Within LDA, MgSn2HgSe4 (P2/m) (remark: doubtful: it includes the strain energy of another functional's geometry) is found to have a formation enthalpy of -0.53 eV atom⁻¹.
Within PBEsol, AgCuMgSnTe₄ (I4̄, tetragonal) is found to have a softest optical mode frequency at q = 0 (negative if unstable) of 33.93 cm^-1.
MgCdSTe (P3m1) (+0.5% uniaxial strain along [0001]) was studied in PBEsol+D3(BJ), where its cell volume per atom equals 28.0 Å³/atom.
Within BLYP, VTiGe (P-62m) (remark: doubtful: it includes the strain energy of another functional's geometry) is found to have a formation enthalpy of -0.22 eV atom⁻¹.
RbCsMgCl₄ (I4mm, tetragonal) was studied in r²SCAN, where its conduction-band effective mass equals 0.41 m0.
Within PBEsol, La₅LiS₈ (I4̄, tetragonal) is found to have a conduction-band effective mass of 0.62 m0.
Within HSE06, TaMnRu₂ (P4/mmm, tetragonal) is found to have an average DOS within approximately ±0.2 eV of the Fermi level of 0.330 states/eV per atom, a spin polarisation near the Fermi level of 63.78 % and a maximum site-projected spin moment of 4.132 Bohr magnetons.
Within OFR2, AlGaSSe2 (R3m) (remark: doubtful) is found to have a conduction-band effective mass of 0.18 m0.
rock-salt InP (Fm-3m) (-1.5% uniaxial strain along [111]) was studied in M06-SX, where its calculated band-gap energy equals 0.00 eV. As measured, unstrained InP (F-43m) has a band gap of 1.29 eV (298 K).
BeAuVO4 (I-4) was studied in r²SCAN (remark: without LO-TO splitting), where its highest Γ-point phonon frequency equals 879 cm^-1.
Within HSE06, LiBa₂CuO₄ (P4/mmm, tetragonal) is found to have a calculated band-gap energy of 1.95 eV.
Within r²SCAN, Ti₂Ir (I4/mmm, tetragonal) is found to have a cell volume per atom of 15.2 Å³/atom.
Within PET-OMAD-S (machine-learned potential), Si4GeC3 (P-43m) is found to have an enthalpy of mixing ΔH_mix from the F4̄3m end members SiC and SiGe of 368.0 meV atom⁻¹.
HfTiGe₄ (Amm2, orthorhombic) was studied in AM05, where its cell volume per atom equals 16.7 Å³/atom.
CaAg4P2 (Cmmm) (+0.8% biaxial strain in the (001) plane) was studied in PBEsol, where its softest optical mode frequency at q = 0 (negative if unstable) equals 72.51 cm^-1.
Within DD-r²SCANH, pyrophyllite dehydroxylate (Al₂Si₄O₁₁) (+1.5% [010] uniaxial strain) is found to have a calculated band-gap energy of 8.79 eV.
Cs₂SrF₄ (I4/mmm, tetragonal) ((001) plane strained biaxially by +1%, remaining dimensions unchanged) was studied in PET-OMAD-S+D3(BJ) (machine-learned potential), where its strain energy E_s equals 1.259 meV atom⁻¹ and its mean in-plane stress (negative in compression) equals 0.861 GPa.
La₆IrO₁₂ (R3̄, rhombohedral) (+0.8% [0001] uniaxial strain) was studied in HSE06, where its cell volume per atom equals 16.0 Å³/atom.
Ag₇Al (Fm3̄m, cubic) was studied in PBEsol, where its incompressibility equals 120 GPa.
Within HSE06, CuInSb (Fmmm, orthorhombic) is found to have an average DOS within approximately ±0.2 eV of the Fermi level of 0.288 states/eV per atom.
Within mTASK, GeSbO₂I (I4mm, tetragonal) (remark: doubtful) is found to have a directionally averaged hole effective mass (harmonic mean) of 0.863 m0.
heazlewoodite (trinickel disulfide) was studied in PET-MAD-S 1.6 (machine-learned potential), where its cell volume per atom equals 13.1 Å³/atom. Experimentally, Ni3S2 (R32) has a volume of 13.60 Å³/atom (diffraction).
Within r²SCAN+rVV10, ScTiCo₄ (F4̄3m, cubic) is found to have an average DOS within approximately ±0.2 eV of the Fermi level of 1.038 states/eV per atom.
Within TASK, calcium peroxide (I4₁/amd, tetragonal) (remark: doubtful) is found to have an average DOS within approximately ±0.2 eV of the Fermi level of 0.022 states/eV per atom.